compound; space group; system; lab value; theory; remark; result
ZrPtS4; P2/m; -1% biaxial strain in the (100) plane; -; PBE+D3(BJ); -; "lattice constant a 5.654 Å; lattice constant b 3.573 Å; lattice constant c 5.771 Å; density 5.913 g/cm³; mean distance to the nearest neighbour 2.447 Å; shortest distance from S to its first shell of neighbours 2.418 Å"
Al3AsP2; Cc, #9; -; -; DFT (PBEsol); -; volume 21.2 Å³ per atom
Co4NbTa; R-3m, #166; +4.5% isotropic strain within the (0001) plane; -; AM05; -; "density of states within about 0.4 eV of the Fermi level 1.555 states/eV per atom; spin polarisation near the Fermi level -12.68 %; largest spin moment on one atom 0.754 μB"
WMo3N4; Imm2; -1.2% uniaxial strain along [001]; -; DFT (PBE); -; calculated band gap 0.00 eV
CsPbCl2Br; P4/mmm; -; CsPbCl2Br (alloy, Pnma): band gap = 2.88 eV; DFT (LDA); -; calculated band gap 1.47 eV
B4PAsSb2; P3m1; -; -; PET-MAD-S 1.6 (machine-learned potential); -; volume 15.4 Å³ per atom
β-N4Si3; -; -; formation enthalpy = -828 kJ/mol (powder, 298.15 K, fluorine combustion calorimetry); DFT (PBE); doubtful: it includes the strain energy of another functional's geometry; formation energy -0.99 eV per atom
Hg2TeO3; Pma2; -; -; PBE+D4; -; electron effective mass 0.69 electron masses